Q: What does PET-MAD-S 1.6 (machine-learned potential) give for ScGe2TaO8 in I-4?
A: The direction-averaged lattice contribution to the thermal conductivity at room temperature is 7.863 W/m·K, the lattice thermal conductivity perpendicular to the c axis at room temperature is 9.482 W/m·K, the κph ∥ c at room temperature is 4.625 W/m·K and the orientation-averaged phonon thermal conductivity at room temperature for isotopically pure material is 7.916 W/m·K.

Experimentally, unstrained ZnSe (F-43m) has a thermal conductivity of 19 W/(m K) (300 K). Experimentally, unstrained ZnSe (cubic, F-43m) has a thermal conductivity of 18 W/(m K) (single crystal). Experimentally, unstrained ZnSe (sphalerite, F-43m) has a thermal conductivity of 19 W/(m K).
Task: estimate the PET-OMat-S (machine-learned potential) result for 2H-ZnSe ((11-20)-plane biaxial strain: +1%).
Answer: direction-averaged lattice contribution to the thermal conductivity at room temperature 12.64 W/m·K, lattice thermal conductivity perpendicular to the c axis at room temperature 12.66 W/m·K, κph ∥ c at room temperature 12.58 W/m·K and orientation-averaged phonon thermal conductivity at room temperature for isotopically pure material 13.30 W/m·K

Measurements on unstrained WS2 (P63/mmc) find a thermal conductivity of 53 W/(m K) (bilayer), a thermal conductivity of 124 W/(m K) (in the basal plane, 295 K) and a thermal conductivity of 1.7 W/(m K) (along c, 295 K).
Q: What does PET-OMAD-S+D3(BJ) (machine-learned potential) give for tungstenite (WS2) in P63/mmc ((0001)-plane biaxial strain: +2%)?
A: The direction-averaged lattice contribution to the thermal conductivity at room temperature is 98.14 W/m·K, the lattice thermal conductivity perpendicular to the c axis at room temperature is 144.4 W/m·K, the κph ∥ c at room temperature is 5.533 W/m·K and the orientation-averaged phonon thermal conductivity at room temperature for isotopically pure material is 122.8 W/m·K.

Q: What does DFT (r2SCAN) give for trigonal CsNaZn2P2 in P-3m1?
A: The direction-averaged lattice contribution to the thermal conductivity at room temperature is 3.156 W/m·K, the lattice thermal conductivity perpendicular to the c axis at room temperature is 4.276 W/m·K, the κph ∥ c at room temperature is 0.915 W/m·K and the orientation-averaged phonon thermal conductivity at room temperature for isotopically pure material is 3.228 W/m·K.

Task: estimate the PET-MAD-S 1.6 (machine-learned potential) result for orthorhombic Cd2MgSTe2 in Imm2.
Answer: direction-averaged lattice contribution to the thermal conductivity at room temperature 4.354 W/m·K and orientation-averaged phonon thermal conductivity at room temperature for isotopically pure material 4.445 W/m·K

Task: estimate the PET-MAD-S 1.6 (machine-learned potential) result for GeSi2 in I41/amd (at 0.5 GPa).
Answer: direction-averaged lattice contribution to the thermal conductivity at room temperature 66.74 W/m·K, lattice thermal conductivity perpendicular to the c axis at room temperature 77.47 W/m·K, κph ∥ c at room temperature 45.28 W/m·K and orientation-averaged phonon thermal conductivity at room temperature for isotopically pure material 77.92 W/m·K

Task: estimate the PET-OMAD-S+D3(BJ) (machine-learned potential) result for hexagonal CsMgCl3 in P63/mmc.
Answer: direction-averaged lattice contribution to the thermal conductivity at room temperature 1.537 W/m·K, lattice thermal conductivity perpendicular to the c axis at room temperature 0.615 W/m·K, κph ∥ c at room temperature 3.382 W/m·K and orientation-averaged phonon thermal conductivity at room temperature for isotopically pure material 1.574 W/m·K

Q: What does PET-OMAD-S (machine-learned potential) give for trigonal GaAlAsSb in P3m1 (under an applied pressure of 6 GPa)?
A: The direction-averaged lattice contribution to the thermal conductivity at room temperature is 14.24 W/m·K, the lattice thermal conductivity perpendicular to the c axis at room temperature is 15.09 W/m·K, the κph ∥ c at room temperature is 12.56 W/m·K and the orientation-averaged phonon thermal conductivity at room temperature for isotopically pure material is 14.37 W/m·K.

Task: estimate the PET-MAD-S 1.6+D3(BJ) (machine-learned potential) result for LaSCl in Pnma.
Answer: direction-averaged lattice contribution to the thermal conductivity at room temperature 1.898 W/m·K and orientation-averaged phonon thermal conductivity at room temperature for isotopically pure material 1.906 W/m·K

Q: What does DFT (r2SCAN) give for orthorhombic SeO3 in Pnna (remark: doubtful: two programs disagree under PBEsol)?
A: The direction-averaged lattice contribution to the thermal conductivity at room temperature is 18.31 W/m·K and the orientation-averaged phonon thermal conductivity at room temperature for isotopically pure material is 18.68 W/m·K.

Q: What does PET-OMat-S (machine-learned potential) give for trigonal ordered Sc0.5Al0.5N in P3m1 (under an applied pressure of 2.5 GPa)?
A: The direction-averaged lattice contribution to the thermal conductivity at room temperature is 63.25 W/m·K, the lattice thermal conductivity perpendicular to the c axis at room temperature is 66.29 W/m·K, the κph ∥ c at room temperature is 57.16 W/m·K and the orientation-averaged phonon thermal conductivity at room temperature for isotopically pure material is 63.28 W/m·K.

Q: What does PET-OMAD-S (machine-learned potential) give for tetragonal ordered AlP0.8As0.2 in I-4m2 (uniaxial strain ∥ [100]: -1.2%)?
A: The direction-averaged lattice contribution to the thermal conductivity at room temperature is 39.01 W/m·K, the lattice thermal conductivity perpendicular to the c axis at room temperature is 45.51 W/m·K and the orientation-averaged phonon thermal conductivity at room temperature for isotopically pure material is 39.01 W/m·K.

Q: What does DFT-PBEsol give for rhombohedral ordered Hg0.8Cd0.2S in R3m (remark: doubtful)?
A: The direction-averaged lattice contribution to the thermal conductivity at room temperature is 1.401 W/m·K, the κph ∥ c at room temperature is 1.027 W/m·K and the orientation-averaged phonon thermal conductivity at room temperature for isotopically pure material is 1.409 W/m·K.

Task: estimate the DFT-PBEsol result for trigonal BaSb2O6 in P-31m.
Answer: direction-averaged lattice contribution to the thermal conductivity at room temperature 7.267 W/m·K, lattice thermal conductivity perpendicular to the c axis at room temperature 9.069 W/m·K, κph ∥ c at room temperature 3.663 W/m·K and orientation-averaged phonon thermal conductivity at room temperature for isotopically pure material 7.313 W/m·K

Task: estimate the PET-OMAD-S+D3(BJ) (machine-learned potential) result for 1T-HfS2 (+4.5% shear deformation between [1-100] and [11-20]).
Answer: direction-averaged lattice contribution to the thermal conductivity at room temperature 11.69 W/m·K, lattice thermal conductivity perpendicular to the c axis at room temperature 15.76 W/m·K, κph ∥ c at room temperature 3.544 W/m·K and orientation-averaged phonon thermal conductivity at room temperature for isotopically pure material 11.79 W/m·K

Task: estimate the PET-OMat-S (machine-learned potential) result for CuPt-ordered InAlP2 in R3m (at 3 GPa).
Answer: direction-averaged lattice contribution to the thermal conductivity at room temperature 33.65 W/m·K, lattice thermal conductivity perpendicular to the c axis at room temperature 36.99 W/m·K, κph ∥ c at room temperature 26.97 W/m·K and orientation-averaged phonon thermal conductivity at room temperature for isotopically pure material 33.75 W/m·K